According to GFN1-xTB (tight binding), zincblende gallium(III) phosphide has a cell volume per atom of 22.6 Å3/atom. In experiments on GaP (F-43m), the volume is 20.24 Å³/atom (diffraction).